| Formula | Space group | Theory | Bulk modulus [GPa] | experimental value |
|---|---|---|---|---|
| KTcO3 | Pm-3m, #221 | r2SCAN+rVV10 | 206 | - |
| defect chalcopyrite zinc gallium telluride | - | r2SCAN+rVV10 | 37 | ZnGa2Te4 (alloy, I-42m): bulk modulus 39.8 GPa (295 K, diamond-anvil X-ray diffraction to 12.1 GPa) |
| CdAlSbTe | Pmn21 | r2SCAN+rVV10 | 48 | - |
| Mo2Si | P6_222, #180 | PBEsol | 262 | - |
| KNa2PO4 | P2_1/c, #14 | r2SCAN | 43 | - |
| ordered PbHf0.75Ti0.25O3 | Pc, #7 | r2SCAN | 98 | - |
| TiTaN2 | P4/mmm | r2SCAN | 328 | - |
| LiIn5P4Te2 | R3m, #160 | r2SCAN | 38 | - |
| GaGe4As | P3m1, #156 | r2SCAN | 71 | - |
| GdAlNb2O6 | C2 | r2SCAN | 164 | - |
| SiP3H | R3, #146 | r2SCAN | 45 | - |
| SrSb2Te10 | C222_1, #20 | r2SCAN | 15 | - |
| Tl2PbVO4 | P21/m | r2SCAN+U | 21 | - |
| Ca2PbGeTe4 | Cmmm | r2SCAN+rVV10 | 46 | - |
| CO2 (carbon dioxide) | P4_2/mnm, #136 | r2SCAN | 7 | CO2 (I, Pa-3): bulk modulus 6 GPa (high-pressure phase, zero-pressure value) |
| NaLiBaMgP2 | Pmc21 | r2SCAN | 43 | - |